DFT results

| Compound | Symmetry | Functional | Remark | Pugh ratio (K/G) | v_l [km/s] | Shear sound velocity [km/s] | Average speed of sound [km/s] | θ_D [K] | Theoretical minimum κ_L [W/m-K] | expt. |
|---|---|---|---|---|---|---|---|---|---|---|
| Ta₂VMo₆ | C2/m | r²SCAN | metallic, and in good metals electrons carry most of the heat | 2.45 | 5.79 | 2.97 | 3.33 | 395 | 1.0 | - |
| Mg₂SnN | P6₃/mmc | r²SCAN | metallic, and in good metals electrons carry most of the heat | 2.64 | 4.97 | 2.49 | 2.80 | 324 | 0.84 | - |
| SrMoNiP₂ | I-4m2 | r²SCAN | metallic, and in good metals electrons carry most of the heat | 2.05 | 5.15 | 2.80 | 3.12 | 351 | 0.85 | - |
| NbVWRu | F-43m | r²SCAN | metallic, and in good metals electrons carry most of the heat | 2.20 | 5.88 | 3.13 | 3.50 | 421 | 1.1 | - |
| V₂WP₃ | Pmc2₁ | r²SCAN | metallic, and in good metals electrons carry most of the heat | 1.48 | 6.56 | 3.91 | 4.33 | 539 | 1.4 | - |
| Ba2LuCu3O7 | Pmmm | r²SCAN | metallic, and in good metals electrons carry most of the heat | 1.95 | 5.40 | 2.98 | 3.32 | 420 | 1.1 | - |
| TiMnPt₆ | P4/mmm | r²SCAN | metallic, and in good metals electrons carry most of the heat | 2.35 | 4.63 | 2.41 | 2.70 | 326 | 0.87 | - |
| Sc3RuGa3Si2 | P-62m | r²SCAN | metallic, and in good metals electrons carry most of the heat | 1.55 | 6.26 | 3.68 | 4.08 | 473 | 1.2 | - |
| Co₅Ir | P-62m | r²SCAN | metallic, and in good metals electrons carry most of the heat | 2.43 | 5.67 | 2.92 | 3.27 | 432 | 1.3 | - |
| MnPd14Cu | P4/mmm | r²SCAN | metallic, and in good metals electrons carry most of the heat | 3.06 | 4.73 | 2.26 | 2.54 | 308 | 0.86 | - |
| AlCrIrO₆ | P4₂nm | r²SCAN+U | - | 1.98 | 7.63 | 4.19 | 4.67 | 652 | 2.0 | - |
| PdBi | P2₁/c | r²SCAN | metallic, and in good metals electrons carry most of the heat | 3.94 | 3.28 | 1.43 | 1.61 | 173 | 0.44 | PdBi (monoclinic alpha, P21): Debye temperature = 162 K (calorimetric, heat capacity) |
| YCrTiO₆ | Cc | r²SCAN+U | - | 2.23 | 7.38 | 3.91 | 4.37 | 573 | 1.6 | - |
| Ti₂Ni₂RhIrGa₂ | P-4m2 | r²SCAN | - | 3.39 | 5.33 | 2.45 | 2.76 | 345 | 1.0 | - |
| Pd₈Cu₃ | C2/m | r²SCAN | metallic, and in good metals electrons carry most of the heat | 3.54 | 4.68 | 2.12 | 2.39 | 295 | 0.85 | - |
| Ag₃VS₄ | Pmn2₁ | r²SCAN | - | 5.43 | 3.90 | 1.50 | 1.70 | 180 | 0.49 | - |
| Sc₄MgZn₅ | P4/mmm | r²SCAN | metallic, and in good metals electrons carry most of the heat | 1.65 | 5.32 | 3.08 | 3.42 | 387 | 0.92 | - |
| L12 Cu₃Au | - | r²SCAN | metallic, and in good metals electrons carry most of the heat | 3.13 | 4.31 | 2.04 | 2.30 | 291 | 0.84 | Debye temperature = 285 K (calorimetric, low-temperature limit) |
| La₂AgP₂O | C2/m | r²SCAN | - | 2.32 | 4.67 | 2.44 | 2.73 | 294 | 0.69 | - |
| NaSrCrF₆ | P2₁/c | r²SCAN+U | - | 2.11 | 4.81 | 2.59 | 2.89 | 360 | 0.97 | - |
| Ti2PdZn5 | I4/mmm | r²SCAN | metallic, and in good metals electrons carry most of the heat | 2.09 | 5.15 | 2.78 | 3.11 | 378 | 1.0 | - |
| MoPd₂Ag | P4/mmm | r²SCAN | metallic, and in good metals electrons carry most of the heat | 2.64 | 4.87 | 2.44 | 2.74 | 327 | 0.87 | - |
| V₅Zn₂ | I4/mmm | r²SCAN | metallic, and in good metals electrons carry most of the heat | 2.20 | 5.66 | 3.01 | 3.36 | 416 | 1.1 | - |
| SrTeO3 | C2 | r²SCAN | - | 1.96 | 3.59 | 1.98 | 2.21 | 250 | 0.61 | - |